* ordered Ge₀.₅Si₀.₅O₂ [Cmmm], +1.2% uniaxial strain along [001]: PET-OMAD-S+D3(BJ) (machine-learned potential) ΔE vs. the undeformed cell 1.872 meV per atom, tension-positive uniaxial stress 5.763 GPa
* GaAlNP [Pmm2], +2% biaxial strain in the (001) plane: LDA (remark: doubtful) near-Fermi-level density of states (DOS, window half-width ≈ 0.2 eV) 0.022 states/eV per atom
* Pb₂SnSe₂Te [I4mm]: PBEsol enthalpy of formation -0.4 eV per atom
* wurtzite InP [P63mc]: r2SCAN average volume per atom 26 Å3/atom; vs experimental value: InP (F-43m): volume = 25.41 Å³/atom (diffraction)